We ran PBE+U on Pt7CoGd6 (space group R-3) and found that its volume per atom is 21.2 A^3/atom.
When SnCaSeO6 (space group P312) is calculated with r²SCAN, the elastic-constant Debye temperature T_D is 491.8 K.
We ran r²SCAN on Cu4SnSb (space group P4mm) and found that its ΔE_f is 0.03 eV/atom.
We ran LAK on PbCs3Sb3 (space group Cm) (remark: doubtful: it includes the strain energy of another functional's geometry) and found that its ΔE_f is -0.49 eV/atom.
When Mo2NbZrN4 (space group P-3m1) is calculated with MACE-MPA-0 (machine-learned potential), the ΔE_f is -0.76 eV/atom.
We ran HSE on ordered GeTe0.5S1.5 (space group C2) (-1% uniaxial strain along [010]) and found that its calculated bandgap is 2.59 eV.
We ran PET-MAD-S 1.6 (machine-learned potential) on Mg3Hg3S2Te4 (space group P3m1) and found that its volume per atom is 31.0 A^3/atom.
We ran r²SCAN on Bi4Ag2Ba3 (space group C2/m) (on the lattice of Ba3Ag2Sb4) and found that its calculated bandgap is 0.00 eV.
We ran TASK on TiZrSe2H2Br2 (space group R3m) and found that its calculated bandgap is 1.62 eV.
We ran mBEEF on AlTi4CN2 (space group P-6m2) and found that its ΔE_f is -1.26 eV/atom.
When indium(II) telluride-I (-0.8% biaxial strain in the (100) plane) is calculated with r²SCAN, the calculated bandgap is 0.18 eV. As measured, unstrained InTe (I4/mcm) has a band gap of 0.22 eV (polycrystal, optical absorption).
We ran GGA-PBEsol on Pt2Pd3Fe3 (space group Pmmm) and found that its net spin moment is 1.34 μB/atom.
We ran SCAN on LaSi4C4 (space group P-6m2) and found that its average DOS within approximately ±0.2 eV of the Fermi level is 0.337 states/eV per atom.
We ran r²SCAN+D3(BJ) on MoCu2Cl6 (space group R3) and found that its volume per atom is 21.7 A^3/atom.
When CdLaPS (space group R-3m) (+1.8% shear strain between [0001] and [1-100]) is calculated with HSE, the calculated direct gap E_g,dir is 1.250 eV.
When C14H14N4O4 (space group P-1) (+3% biaxial strain in the (001) plane) is calculated with TM, the calculated bandgap is 1.73 eV.
When Ir4Zr4Si3Ge (space group Pm) (-3% uniaxial strain along [100]) is calculated with HSE, the calculated bandgap is 0.00 eV.
We ran HSE06+D3 on carbon dioxide (space group R-3m) (at 1.5 GPa) and found that its median optical transition energy E_med is 11.73 eV.
When TbCuC2 (space group Amm2) is calculated with r²SCAN, the volume per atom is 12.6 A^3/atom.
We ran SOGGA on Cd3STe2 (space group Imm2) and found that its hole effective mass (harmonic mean over directions) is 0.156 m0.
We ran SOGGA on Cu4AgRu3 (space group Cm) (remark: doubtful: it includes the strain energy of another functional's geometry) and found that its ΔE_f is 0.31 eV/atom.
When Co4SiGe (space group Pmn21) (on the lattice of Ru4SiGe) is calculated with GGA-PBEsol, the average DOS within approximately ±0.4 eV of the Fermi level is 1.260 states/eV per atom, the spin polarisation of the electronic states near the Fermi level is -49.01 % and the highest spin magnetic moment among all atomic sites is 1.073 μB.
When Sc2GeSe (space group C2/c) is calculated with SevenNet-l3i5 (machine-learned potential), the volume per atom is 21.0 A^3/atom.
When KHSO3 (space group P-1) (on the lattice of KHSeO3) is calculated with HSE, the calculated bandgap is 6.41 eV.